Fe2Co [P-3m1] / PBEsol / DOS within ~0.4 eV of EF: 0.827 states/eV per atom / spin polarization near EF: -34.32 % / largest atomic spin magnetic moment: 2.574 μ_B
Mn6Fe4CoGe [Amm2] / PBEsol / DOS within ~0.4 eV of EF: 1.185 states/eV per atom / spin polarization near EF: 41.76 % / largest atomic spin magnetic moment: 1.897 μ_B / E_mix (ref. Mn6Co5Ge and Mn6Fe5Ge, both Cmmm): 12.98 meV atom⁻¹
Sc2Sb [P4/nmm] / PBEsol / volume per atom: 22.4 A^3/atom; vs measured: volume = 23.09 Å³/atom (293 K, diffraction)
Zr2TaFe, (110) film, about 9 Å thick, with Ru for the outermost Fe / PBEsol / workfunction: 4.10 eV
Nb5W4Al(101) surface [P4/mmm], 12.7 Å film / r²SCAN+SOC / workfunction: 3.88 eV
CoNi2B [P1] / r²SCAN / net spin moment: 0.55 μB per atom
MnSbSe2Br(001) surface [Pnma], 12.7 Å film / r²SCAN (remark: not the ground state) / ionization potential (IP): 4.89 eV
In5S7(110) surface [C2/m], 3.6 Å film / HSE06 (remark: doubtful: it includes the strain energy of another functional's geometry) / surface formation energy: 0.29 J/m2